Ag$_3$Bi [Pm-3m]; PBEsol; density of states within about 0.2 eV of the Fermi level: 0.298 states/eV per atom; mean Fermi velocity: 10.72 10⁵ m/s
ordered Mn$_3$Sn$_{0.5}$Ge$_{0.5}$C [P4/mmm]; LDA; density of states within about 0.2 eV of the Fermi level: 0.747 states/eV per atom; spin polarisation near the Fermi level: -40.52 %; largest spin moment on one atom: 0.902 μB
GeSi3O8 [R3m]; PBE+D3 (remark: doubtful: it includes the strain energy of another functional's geometry); energy of formation: -2.4 eV per atom
ScCo$_3$C [Pm-3m]; LDA (remark: doubtful); density of states within about 0.2 eV of the Fermi level: 0.304 states/eV per atom
h-BN [P6$_3$/mmc], pressure: 4.5 GPa; LDA; volume: 8 Å³ per atom [measured: BN (P63/mmc) at ambient pressure: volume = 9.04 Å³/atom (diffraction)]
ordered Sc$_{0.6}$In$_{0.4}$N [I4/mmm]; r²SCAN+D3(BJ) (remark: without LO-TO splitting); top optical phonon: 647 cm⁻¹
β-tin Si [I4$_1$/amd], (001) biaxial strain, ε$_∥$ = +2%, ε$_⊥$ = 0; PET-OMAD-S (machine-learned potential); energy relative to the unstrained cell: 9.890 meV/atom; mean in-plane stress, positive in tension: 4.963 GPa
Ba$_2$PbTiO$_6$ [Fm-3m]; SevenNet-l3i5+D3(BJ) (machine-learned potential); lowest optical phonon at the zone centre (negative if imaginary): 48.30 cm⁻¹